DFT results

Within PBEsol, Pb2ScNbO6 [Amm2] is found to have a bulk modulus B of 108 GPa.

CuCoFe2 [Cmmm] was studied in EAM (force field), where its bulk modulus B equals 131 GPa.

AlGa2P2Sb [P3m1] was studied in PBE, where its bulk modulus B equals 64 GPa.

Within PBE+D3(BJ), wurtzite AlN [P63mc] is found to have a bulk modulus B of 202 GPa. When it is measured, the bulk modulus is 210 GPa (wurtzite, 300 K).

Within PET-OMat-S (machine-learned potential), Co6MoTa [P4/mmm] is found to have a bulk modulus B of 222 GPa.

Within PET-OMat-S (machine-learned potential), CuNiFe2 [Cm] is found to have a bulk modulus B of 142 GPa.

Within PBE, VWSi2 [Pmmm] is found to have a bulk modulus B of 199 GPa.

Within PET-OMAD-S+D3(BJ) (machine-learned potential), CaY2S4 [Fd-3m] is found to have a bulk modulus B of 60 GPa.

Within LDA, TiCaO3 [Pm-3m] (in the unit cell of PbTiO3) is found to have a bulk modulus B of 155 GPa. Measurements on unstrained TiCaO3 (Pnma) find a bulk modulus of 176 GPa.

Within PET-MAD-S 1.6 (machine-learned potential), GaCuAsF [I212121] is found to have a bulk modulus B of 19 GPa.

Within PBEsol, ordered Sc0.75In0.25N [P4/mmm] is found to have a bulk modulus B of 203 GPa.

Sn6S5Se [P-3m1] (in the unit cell of Pb6S5Se) was studied in PBEsol, where its bulk modulus B equals 42 GPa.

Within PBE, cubic ZrPbO3 [Pm-3m] is found to have a bulk modulus B of 154 GPa. When ZrPbO3 (orthorhombic (I), Pbam) is measured, the bulk modulus is 154 GPa (Birch-Murnaghan fit with K' fixed at 4, high-pressure X-ray diffraction).

rock-salt HfC [Fm-3m] was studied in LAK, where its bulk modulus B equals 250 GPa. In the lab, it shows a bulk modulus of 243 GPa (rock salt, single crystal, from measured single-crystal elastic constants).

Within PET-OMat-S (machine-learned potential), Hf3CN2 [Immm] is found to have a bulk modulus B of 248 GPa.

Within r2SCAN, hexagonal WSi2 is found to have a bulk modulus B of 238 GPa. In experiments on WSi2 (I4/mmm), the bulk modulus is 222 GPa.

NbN [I41md] was studied in SevenNet-l3i5 (machine-learned potential), where its bulk modulus B equals 266 GPa. Experimentally, NbN (hexagonal epsilon-NbN, P63/mmc) has a bulk modulus of 360 GPa (powder, synchrotron XRD in diamond-anvil cell).

Within MACE-MPA-0+D3(BJ) (machine-learned potential), La2Se2HI [Pmm2] is found to have a bulk modulus B of 46 GPa.

Within MACE-MPA-0 (machine-learned potential), In4B2As3Sb3 [C2] is found to have a bulk modulus B of 53 GPa.

rock-salt ScN [Fm-3m] was studied in rVV10, where its bulk modulus B equals 198 GPa. As measured, ScN (Fm-3m) has a bulk modulus of 221 GPa (powder, synchrotron XRD in a diamond anvil cell to 53.9 GPa).

WPbO4 [I41/amd] was studied in r2SCAN, where its bulk modulus B equals 71 GPa. Experimentally, WPbO4 (scheelite type, I41/a) has a bulk modulus of 64 GPa (298 K, K' fixed at 4).

GaTaC2 [P63mc] was studied in PET-OMat-S+D3(BJ) (machine-learned potential), where its bulk modulus B equals 159 GPa.

Within MACE-MPA-0 (machine-learned potential), TaC [P63/mmc] (initialized in the wurtzite phase) is found to have a bulk modulus B of 284 GPa. When TaC (Fm-3m) is measured, the bulk modulus is 330 GPa (298 K, isothermal).

Ti3MoSi2Ge2 [Pmm2] was studied in PET-OMAD-S (machine-learned potential), where its bulk modulus B equals 144 GPa.

Within PBEsol, KCNTe [Pbcm] is found to have a bulk modulus B of 14 GPa.

ReO3-type WO3 was studied in PBEsol, where its bulk modulus B equals 247 GPa. As measured, WO3 (P21/c) has a bulk modulus of 27 GPa.

Within PET-OMat-S (machine-learned potential), AgIrW2 [Pmm2] is found to have a bulk modulus B of 258 GPa.

half-Heusler FeNbSb was studied in PET-OMat-S (machine-learned potential), where its bulk modulus B equals 145 GPa.

Within SevenNet-0 (machine-learned potential), Zn4Mn [Im-3m] (remark: not the ground state) is found to have a bulk modulus B of 83 GPa.

Within PET-MAD-S 1.6 (machine-learned potential), NbSiC2 [P3m1] is found to have a bulk modulus B of 198 GPa.

AgNi [R-3m] was studied in SevenNet-l3i5 (machine-learned potential), where its bulk modulus B equals 133 GPa.

wurtzite BP was studied in LDA, where its bulk modulus B equals 177 GPa. In experiments on BP (F-43m), the bulk modulus is 169 GPa.